## Hf3V5N8 [Pmm2]
DFT (PBEsol) results
calculated density: 9.852 g cm⁻³
mean NN distance: 2.080 Å
unit-cell parameter a: 2.909 Å
cell length b: 10.47 Å
cell parameter along the c axis: 4.991 Å
average nearest-neighbor distance at the 6-coordinate V site: 2.087 Å

## alpha-iron disilicide, -0.75% strain applied along the [100] axis
PET-OMat-S (machine-learned potential) results
strain energy: 0.703 meV per atom
σ_uniaxial (tensile > 0): -2.345 GPa

## LaLuGeI2, sheet, +1.2% biaxial strain in its plane
HSE06@PBE results
remark: doubtful
CBM depth below vacuum: 3.97 eV

## HfNbO4 [P-4m2]
DFT (PBEsol) results
calculated density: 8.810 g cm⁻³
mean NN distance: 2.048 Å
unit-cell parameter a: 3.543 Å
cell parameter along the c axis: 5.037 Å
average nearest-neighbor distance at the 4-coordinate Nb site: 2.038 Å

## Ga6P5As [P3m1], under biaxial strain of -1% in the (0001) plane
DFT (PBE) results
strain energy: 2.465 meV per atom
mean in-plane normal stress in the tension-positive convention: -1.861 GPa

## Na6SbBi [P-6m2], +0.5% strain applied along the [1-100] axis
DFT (PBE) results
unit-cell parameter a: 5.443 Å
cell parameter along the c axis: 9.647 Å
calculated density: 3.156 g cm⁻³
mean NN distance: 3.158 Å
shortest Na–neighbor distance in the first coordination shell: 3.134 Å
maximum distance from Na to its first-shell neighbors: 3.558 Å

## ordered Ta0.5Nb0.5P [P-6m2]
DFT (PBEsol) results
calculated density: 8.976 g cm⁻³
mean NN distance: 2.520 Å
unit-cell parameter a: 3.287 Å
cell parameter along the c axis: 19.92 Å
average nearest-neighbor distance at the 6-coordinate P site: 2.521 Å

## HfSi2O6 [C222]
HSE06 hybrid DFT results
calculated min. direct gap: 6.866 eV

## vanadium(II) selenide [P63mc]
SCAN results
remark: doubtful: it includes the strain energy of another functional's geometry
E − E_rocksalt: 266.3 meV per atom

## Ti3NiSi4 [Pm]
DFT (PBEsol) results
calculated density: 4.750 g cm⁻³
mean NN distance: 2.427 Å
unit-cell parameter a: 4.941 Å
cell length b: 3.867 Å
cell parameter along the c axis: 5.909 Å
lattice parameter β (conventional cell): 103.0 degrees

## LaCuGe [P63/mmc]
PET-OMat-S (machine-learned potential) results
volume per atom: 22.0 Å3/atom

## ordered K3Ta0.5Nb0.5Se8 [C2], under biaxial strain of +2% in the (001) plane
DFT (PBE) results
volume per atom: 32.2 Å3/atom

## B2 MgAg [Pm-3m]
PET-OMAD-S (machine-learned potential) results
remark: without LO-TO splitting
highest Γ-point phonon frequency: 210 cm-1

## Ga3NAs2 [P3m1]
DFT-LDA results
K0: 88 GPa

## LiCrNbO4 [P4322]
r2SCAN meta-GGA results
calculated band gap: 0.00 eV

## TaSi3C4 [Cm], (100) biaxial strain, ε∥ = +1.5%, ε⊥ = 0
DFT (PBE) results
mean NN distance: 1.802 Å
shortest Ta–neighbor distance in the first coordination shell: 2.179 Å
maximum distance from Ta to its first-shell neighbors: 2.741 Å

## ordered Cd0.25Zn0.75S [P3m1]
DFT (PBE) results
ΔHf: -0.77 eV/atom

## B3 beryllium selenide, -1.2% strain applied along the [111] axis
DFT (PBEsol) results
unit-cell parameter a: 5.116 Å
calculated density: 4.365 g cm⁻³
mean NN distance: 2.205 Å
shortest Se–neighbor distance in the first coordination shell: 2.205 Å
maximum distance from Se to its first-shell neighbors: 2.219 Å
average Poisson strain: 0.214 %
expt.: unstrained BeSe (sphalerite, F-43m): a = 5.13 Å, density 4.315 g/cm³

## SrAl2ZrO6 [R32]
rigid-ion Morse (force field) results
remark: without LO-TO splitting
highest Γ-point phonon frequency: 903 cm-1

## GaScO3 [R3m]
DFT (PBEsol) results
remark: doubtful: the cell is unstable against strain in DFT
single-crystal elastic constant C11: 247.0 GPa
single-crystal elastic constant C12: 243.1 GPa
single-crystal elastic constant C13: 73.28 GPa
single-crystal elastic constant C33: 278.8 GPa
single-crystal elastic constant C44: 54.10 GPa

## WIrO4 [Cmmm]
DFT-LDA results
volume per atom: 10.7 Å3/atom

## TlSe-type InTlTe2
DFT (PBEsol) results
calculated density: 7.574 g cm⁻³
mean NN distance: 3.008 Å
unit-cell parameter a: 8.404 Å
cell parameter along the c axis: 7.132 Å
average nearest-neighbor distance at the 4-coordinate In site: 2.827 Å
expt.: a = 8.48, c = 7.189 Å (tetragonal TlSe-type (B37), powder, X-ray diffraction)

## Pb3F5I [Cmc21]
DFT (PBEsol) results
volume per atom: 19.7 Å3/atom

## V2Fe2Nb2Sn5 [Ibam]
DFT (PBE) results
net magnetic moment μ: 0.66 μB per atom